Simulation summary

| formula | symmetry | system | method | remark | result | expt. |
|---|---|---|---|---|---|---|
| ordered Al₁.₅Ga₀.₅O₃ | Pc, No. 7 | -1% strain applied along the [010] axis | HISS | - | calculated minimum direct energy gap 7.619 eV | Al1.5Ga0.5O3 (alloy, R-3c): band gap = 7.88 eV (film, XPS energy-loss onset) |
| α-quartz germanium oxide | - | - | M05 | - | calculated minimum direct energy gap 6.597 eV | band gap = 6.6 eV (hexagonal, quartz type) |
| BeMgSnSiP₄ | I4̄, No. 82 | - | DFT-HSE06 | - | calculated minimum direct energy gap 2.086 eV | - |
| Li₂CdGeSe₂Te₂ | Fmm2, No. 42 | +1% isotropic strain within the (010) plane | DFT-HSE06 | - | calculated minimum direct energy gap 1.403 eV; strain energy per atom 1.036 meV atom⁻¹; average in-plane stress (tensile positive) 0.594 GPa | - |
| Mg2Zn2S3Te | Amm2 | at 3 GPa | DD-r2SCANH | - | calculated minimum direct energy gap 2.712 eV | - |
| KNa4CuO2Se | P4/mmm | -3% uniaxial strain along [001] | DFT (LDA) | - | calculated minimum direct energy gap 1.976 eV | - |
| Sr₂CdI₆ | P3̄1m, No. 162 | - | LAK | - | calculated minimum direct energy gap 3.082 eV | - |
| K2WO2F4 | C2/m | - | DFT-HSE06 | - | calculated minimum direct energy gap 4.274 eV | - |
| Pb₃HgSe₃Te | R3m, No. 160 | - | HSEsol | - | calculated minimum direct energy gap 0.889 eV; hole effective mass m_h* harmonically averaged over directions 0.537 m0 | - |
| ordered In₀.₂₅Al₀.₇₅N | Pm, No. 6 | -1% isotropic strain within the (010) plane | DFT-r2SCAN | - | calculated minimum direct energy gap 2.776 eV | - |
| SrCaNBr | P63mc | on the lattice of SrCaNI | GW (G0W0 from HSE06) | - | calculated minimum direct energy gap 3.222 eV | - |
| Ca₆S₅Te | C2/m, No. 12 | - | evGW@r2SCAN | - | calculated minimum direct energy gap 4.729 eV | - |
| BAl3P3As | Pmm2 | - | r2SCAN0 | - | calculated minimum direct energy gap 2.431 eV | - |
| bismuth triselenide | R3̄c, No. 167 | - | LC-ωPBE | - | calculated minimum direct energy gap 5.358 eV | Bi2Se3 (tetradymite type, R-3m): band gap = 0.28 eV |
| CaClI | C2/m, No. 12 | +3% strain along [001], no Poisson relaxation | GW (G0W0 from HSE06) | - | calculated minimum direct energy gap 6.632 eV | - |
| AgBiF₄ | I4₁/amd, No. 141 | +0.8% isotropic strain within the (001) plane | DFT-PBEsol | - | calculated minimum direct energy gap 2.986 eV | - |
| GaB₂N₂P | I4̄m2, No. 119 | (110)-plane biaxial strain: -1.5%, cell clamped out of plane | DFT-HSE06 | - | calculated minimum direct energy gap 1.910 eV | - |
| zirconium orthogermanate | Cmmm, No. 65 | +1.5% isotropic strain within the (001) plane | WC | - | calculated minimum direct energy gap 1.344 eV | - |
| Ca₂ZrGeN₄ | P2/m, No. 10 | at 4 GPa | DFT-HSE06 | - | calculated minimum direct energy gap 1.705 eV | - |
| Li₄AgAu₃O₄ | C2/m, No. 12 | - | WC | - | calculated minimum direct energy gap 1.026 eV | - |
| Ag2LiSbTe4 | I-42m | - | DFT-HSE06 | - | calculated minimum direct energy gap 0.800 eV; hole effective mass m_h* harmonically averaged over directions 0.242 m0 | - |
| kesterite-type copper zinc tin sulfide | - | -4.5% strain along [001], no Poisson relaxation | B1WC | - | calculated minimum direct energy gap 1.280 eV | - |
| Na₂Ca₂PAs | P4mm, No. 99 | - | DFT-HSE06 | - | calculated minimum direct energy gap 1.958 eV | - |
| InBNP | P3m1, No. 156 | at 5 GPa | DFT-HSE06 | - | calculated minimum direct energy gap 0.809 eV | - |
| ordered MgSe₀.₅Te₀.₅ | R3m, No. 160 | - | DFT-HSE06 | - | calculated minimum direct energy gap 2.593 eV | - |
| K₄Cu₄SeS₃ | Imm2, No. 44 | +1.2% isotropic strain within the (010) plane | DFT-HSE06 | - | calculated minimum direct energy gap 1.458 eV; strain energy per atom 2.559 meV atom⁻¹; average in-plane stress (tensile positive) 1.485 GPa | - |
| KPtO₆I | P312, No. 149 | +0.75% isotropic strain within the (112̄0) plane | DFT (LDA) | - | calculated minimum direct energy gap 1.411 eV | - |
| In2GaAlP4 | Pmm2 | on the lattice of In2GaAlAs4 | evGW0@r2SCAN | - | calculated minimum direct energy gap 1.433 eV | - |
| Ag₂CdSiSe₃Te | Cm, No. 8 | +1.5% isotropic strain within the (100) plane | DFT-r2SCAN | - | calculated minimum direct energy gap 0.716 eV | - |
| LaFBr₂ | P6₃/mmc, No. 194 | +0.75% strain applied along the [112̄0] axis | HSE06+D3 | doubtful: the cell may not be fully relaxed | calculated minimum direct energy gap 5.097 eV | - |
| LiTaRuPb | F4̄3m, No. 216 | - | DD-r2SCANH | - | calculated minimum direct energy gap 1.751 eV | - |
| Te2Se | P63mc | +3% uniaxial strain along [1-100], other dimensions held | evGW0@PBEsol | - | calculated minimum direct energy gap 0.774 eV | - |